Simulation summary

[HSE06] WMo5Al2 (P-4m2), neutral W vacancy, 32-atom cell, from the pure elements (remark: doubtful: it includes the strain energy of another functional's geometry): defect formation energy = 3.76 eV
[r²SCAN] NbCrSi (P-62m, #189): density of states within about 0.2 eV of the Fermi level = 0.519 states/eV per atom
[r²SCAN] Mg₅Rh₄Ga₂ (P-1, #2): density of states within about 0.4 eV of the Fermi level = 0.252 states/eV per atom
[LDA] KRhF6 (R-3): net moment = 0.25 μB per atom
[BEEF-vdW] Mo₂VO₆ (P4₂/mnm, #136), (001) surface, 8.3 Å thick film (remark: doubtful: it includes the strain energy of another functional's geometry): surface energy = 1.17 J/m²
[PBEsol] AuAgSn2 (P21/m): lattice constant a = 5.666 Å, lattice constant b = 4.303 Å, lattice constant c = 7.507 Å, density = 10.50 g/cm³, mean distance to the nearest neighbour = 2.848 Å, β of the conventional cell = 110.5 °
[PBEsol] In₂AlP₃ (Cmc2₁, #36): energy of formation = -0.31 eV per atom
[HSE06] Ca₅Pd₂ (C2/c, #15): calculated band gap = 0.00 eV
[HISS] Fr2MgF4 (I4/mmm), (100) surface, 6.3 Å film: electron affinity = 1.41 eV
[HSE06] CsAlCl₄ (Pnma, #62), (100) surface, 17.5 Å thick film: surface energy = 0.08 J/m²
[PBEsol] Ir₃NiB₃ (R-3, #148), neutral Ni_Ir center, cell size N_atoms = 28: density of states within about 0.4 eV of the Fermi level = 0.372 states/eV per atom
[HSE06] Ba₄AuPSeS (Pm, #6): calculated band gap = 0.90 eV
[HSE12s] In₂GaP₂Sb (Cm, #8): calculated band gap = 0.65 eV
[optB86b-vdW] Ru₂SiGe (P2₁, #4) (remark: doubtful: the gap is so narrow that the bands may be crossed or inverted): calculated band gap = 0.13 eV [lab value: RuSi0.5Ge0.5 (alloy, P213): band gap 0.2 eV (electrical transport)]
[HISS] TaCrGe, (10-10) film, about 12 Å thick (on the ordered crystal's own axes): net moment = 0.56 μB per atom
[PBEsol] Sc₄PdAg₃ (P4/mmm, #123): bulk modulus = 99 GPa
[HSE12s] double perovskite La₂ZnTiO₆, (010) surface, 11.2 Å thick film: ionization potential = 6.93 eV
[WC] LaPdCuGa (R3m), (11-20) surface, 8.7 Å film: density of states within about 0.2 eV of the Fermi level = 0.767 states/eV per atom
[r²SCAN] PbCdSn2Se4 (P2/m), neutral Sn vacancy (site 2 of 2), 32-atom cell, from the pure elements: defect formation energy = 0.59 eV
[PET-MAD-S 1.6 (machine-learned potential)] TaNbSi (Fmmm, #69), (110) surface, 4.4 Å thick film: surface energy = 2.52 J/m²
[SOGGA] SnPtO₄ (P2/m, #10): calculated widest gap near the Fermi level = 0.445 eV, calculated gap between filled and empty levels = 0.445 eV
[PBEsol] Cd₆S₂Se₃Te (P3m1, #156), neutral V_Cd center (site 6 of 6), supercell size: 48 atoms, reference: pure elements (remark: doubtful): defect formation energy = 2.86 eV
[rev-vdW-DF2] Ca4ZrPd5 (P4/mmm), (110) surface, 9.7 Å film: work function = 3.15 eV
[HSE06] Sc₃Pd₂In₄ (P-6, #174), neutral Sc_In center (9-fold site), supercell size: 27 atoms, reference: pure elements (remark: doubtful: it includes the strain energy of another functional's geometry): defect formation energy = 1.45 eV